First-principles data

At the HISS level, Pb₂UP₂O₁₀ (space group C2/m) (remark: doubtful: it relaxed to a cell whose proportions differ from the given one's by over 8%) shows a calculated direct gap E_g,dir of 5.770 eV and a m_h* (harmonic average over directions) of 2.445 m0.
At the optB88-vdW level, TiCo₂Al (space group P4/mmm) (keeping the TiRu₂Al lattice) shows a density of states within about 0.2 eV of the Fermi energy of 0.520 states/eV per atom, a Fermi-surface average of v_F of 3.295 10⁵ m/s, an electron spin polarization in an energy window around E_F of 59.07 % and a max. atomic spin moment m_s of 0.709 Bohr magnetons. Measurements on unstrained TiCo2Al (Fm-3m) find an ordered moment of 0.35 μB (for Co).